HSE06 predicts that L10 VIr in P4/mmm has a V/N of 13 Å^3/atom. Experimentally, it has a volume of 14.00 Å³/atom (diffraction). HSE06 predicts that tetragonal WO3 in P4/ncc has a V/N of 14 Å^3/atom. When WO3 (P4/ncc) is measured, the volume is 13.74 Å³/atom (diffraction). MACE-MPA-0 (machine-learned potential) gives ZrAgIn2 in P4/mmm a V/N of 21 Å^3/atom. HSE06 predicts that RbLi2TeF in P4/mmm has a V/N of 24 Å^3/atom. PET-MAD-S 1.6 (machine-learned potential) predicts that K2CaH3F in Immm (+0.5% (001) biaxial strain) has a V/N of 20 Å^3/atom. PBEsol gives SrZn2P2 in P-3m1 a V/N of 20 Å^3/atom. PET-OMat-S (machine-learned potential) predicts that CuAgCdGeS3Se in P1 has a V/N of 23 Å^3/atom. r²SCAN gives SrGeP2O8 in C2/m (-0.5% uniaxial strain along [010]) a V/N of 12 Å^3/atom. As measured, unstrained SrGeP2O8 (C2/c) has a volume of 12.17 Å³/atom (293 K, diffraction). r²SCAN gives MgCdSe2 in P-4m2 (-1.2% biaxial strain in the (001) plane) a V/N of 27 Å^3/atom. PET-MAD-S 1.6 (machine-learned potential) gives ordered Sn0.125Si0.875 in P-4m2 (+1% (001) biaxial strain) a V/N of 22 Å^3/atom. optB88-vdW predicts that ordered Ta0.25Nb0.75 in Cmcm has a V/N of 18 Å^3/atom. PET-OMat-S (machine-learned potential) predicts that GaAl2BP4 in Pmm2 has a V/N of 18 Å^3/atom.